Simulation summary

LDA+U gives rhombohedral Li3CuF6 (R-3) a net magnetic moment of 0.2 μB/atom.
PW91 predicts that orthorhombic HfTi2SiO8 (Pmm2) (remark: doubtful: it includes the strain energy of another functional's geometry) has a formation energy of -3.0 eV/atom.
SevenNet-l3i5 (machine-learned potential) gives LiNbO3-type manganese metastannate ((0001) biaxial strain, ε = -2%) a volume of 12 Å³/atom. In the lab, unstrained MnSnO3 (R-3) shows a volume of 12.02 Å³/atom (diffraction).
RPBE gives gamma-copper(I) chloride a calculated band gap of 0.5 eV. Experiment gives it a band gap of 3.3 eV (approximate).
DFT-PBEsol gives HgTe (P3221) (at 0.5 GPa) a lowest optical phonon at the zone centre (negative if imaginary) of 22.47 cm⁻¹.
DFT-PBE predicts that monoclinic Pb4Zn2SeTe5 (Pm) (-0.5% [100] uniaxial strain) has a longest distance from Se to its first shell of neighbours of 3.172 Å and a mean transverse strain of 0.156 %.
DFT (LDA) predicts that trigonal ScGa2AlN4 (P3m1) ((0001) biaxial strain, ε = +2.4%) has a hole mass (harmonic mean over directions) of 1.710 m_e.
DFT-PBEsol gives orthorhombic TiPdSi2 (Pmc21) ((001) biaxial strain, ε = +1.5%) (remark: doubtful: the average over energy may be far from the value at the Fermi level itself, and can even change the other way) a density of states within about 0.2 eV of the Fermi level of 0.418 states/eV per atom.
DFT-PBE predicts that SnPS3 (P21/c) has a shortest distance from S to its first shell of neighbours of 2.030 Å and a longest distance from S to its first shell of neighbours of 2.054 Å.
MACE-MPA-0 (machine-learned potential) predicts that rhombohedral AlInO3 (R3c) has a shear modulus (Hill average) of 91.26 GPa, a Young's modulus (Hill average) of 231.6 GPa, an elastic constant C11 of 344.3 GPa, an elastic constant C12 of 148.3 GPa, an elastic constant C13 of 84.71 GPa and an elastic constant C33 of 231.5 GPa.
PET-OMat-S (machine-learned potential) predicts that orthorhombic SnGe3Si2N8 (Imm2) ((001) biaxial strain, ε = +1%) has an energy relative to the unstrained cell of 2.340 meV/atom and a mean in-plane stress, positive in tension of 3.590 GPa.
GW (G₀W₀@LDA) predicts that TiSiO4 (Cmmm) (+1.6% biaxial strain in the (001) plane) has a calculated band gap of 2.8 eV.
AM05 gives 1T-tungsten disulfide a calculated band gap of 0.0 eV. In the lab, WS2 (2H, P63/mmc) shows a band gap of 1.4 eV (bulk, indirect).
revTPSS gives NbAl12 (Im-3) a calculated band gap of 0.0 eV.
revPBE gives monoclinic LiAgCSe3 (Cc) a volume of 23 Å³/atom.
DFT (LDA) predicts that tetragonal Na2Ga (I4/mcm) has a volume of 25 Å³/atom.
optB88-vdW gives trigonal GeSSe (P3m1) a lowest optical phonon at the zone centre (negative if imaginary) of 129.1 cm⁻¹.
MACE-MPA-0 (machine-learned potential) gives orthorhombic hafnium disilicide (HfSi2) (Fddd) a volume of 16 Å³/atom. Experimentally, HfSi2 (Cmcm) has a volume of 16.23 Å³/atom (diffraction).
DFT (LDA) gives monoclinic HfTaC2 (P2/m) a density of states within about 0.4 eV of the Fermi level of 0.261 states/eV per atom.
DFT (LDA) predicts that matlockite PbFCl (P4/nmm) has a volume of 19 Å³/atom. Measurements on it find a volume of 20.32 Å³/atom (diffraction).
PET-OMat-S (machine-learned potential) predicts that hexagonal YAlO3 (P63/mmc) (+4.5% biaxial strain in the (11-20) plane) has a volume of 13 Å³/atom. Measurements on unstrained YAlO3 (P63/mmc) find a volume of 12.34 Å³/atom (diffraction).
SevenNet-0 (machine-learned potential) gives orthorhombic TiIr3O8 (Cmmm) a shear modulus (Hill average) of 66.85 GPa and a Young's modulus (Hill average) of 183.9 GPa.
PBE+D3(BJ) gives an isolated sheet of HgSbSeS2 (both in-plane lattice constants changed by +3.2%) an energy relative to the unstrained cell of 7.800 meV/atom and a mean in-plane stress, positive in tension of 0.988 N/m.
DFT-PBEsol gives Na2PtO2 (Immm) (+1.5% uniaxial strain along [001], other dimensions held) a calculated band gap of 1.4 eV.
DFT-PBEsol predicts that rhombohedral NaNCO (R3m) has a lattice constant a of 3.608 Å, a lattice constant c of 15.10 Å, a density of 1.902 g/cm³ and a mean distance to the nearest neighbour of 1.511 Å. When it is measured, a = 3.576, c = 15.1 Å and the density is 1.937 g/cm³ (F5_1 type).
MS2 gives hexagonal copper indium sulfide (CuInS2) (P63/mmc) (remark: doubtful: it includes the strain energy of another functional's geometry) a formation energy of -0.4 eV/atom. When CuInS2 (I-42d) is measured, the formation enthalpy is -221.7 kJ/mol.
PET-MAD-S 1.6 (machine-learned potential) gives WTeCrO9 (P3m1) (remark: without LO-TO splitting) a highest zone-center phonon frequency of 1007 cm-1.
GFN1-xTB (tight binding) gives wurtzite InN (P63mc) (-1.5% uniaxial strain along [0001], other dimensions held) (remark: without LO-TO splitting) a highest zone-center phonon frequency of 439 cm-1. When InN (F-43m) is measured, the highest zone-centre phonon is 457 cm⁻¹ (film, Raman scattering).
DFT-r2SCAN gives cubic cesium hexachloroplatinate (Cs2PtCl6) (Fm-3m) (remark: without LO-TO splitting) a highest zone-center phonon frequency of 331 cm-1. In the lab, it shows a highest zone-centre phonon of 338.9 cm⁻¹ (low-temperature Raman).
EAM (force field) gives tetragonal FePd2Ni3 (P4mm) (remark: without LO-TO splitting) a highest zone-center phonon frequency of 282 cm-1.
DFT-PBE gives elpasolite cesium sodium lanthanum chloride a volume of 35 Å³/atom.
WC predicts that rhombohedral magnesium tin nitride (MgSnN2) (R-3m) has a volume of 12 Å³/atom.